First-principles data

[DFT (PBEsol)] InGa₂Al₂Sb₅ (112̄0) surface (R3m, rhombohedral), 8.8 Å thick: mean nearest-neighbour distance = 2.668 Å, film thickness (nucleus to nucleus) = 7.706 Å, minimum interatomic distance = 2.630 Å
[DFT (PBEsol)] monoclinic GaAlO₃: calculated electronic band gap = 3.31 eV [measured: GaAlO3 (alloy, R-3c): band gap 6.45 eV (film, XPS energy-loss onset)]
[DFT (PBEsol)] GeSi₅N₈ (I4̄, tetragonal), neutral nitrogen vacancy (next to 1 Ge and 2 Si), calculated in a cell of 28 atoms: average outward relaxation of the first-neighbor shell around the defect = -0.093 Å, maximum host-atom displacement Δr_max = 0.346 Å
[DFT (PBEsol)] B1 zinc monoxide (001) surface, 4.3 Å thick: surface energy σ = 0.75 J/m2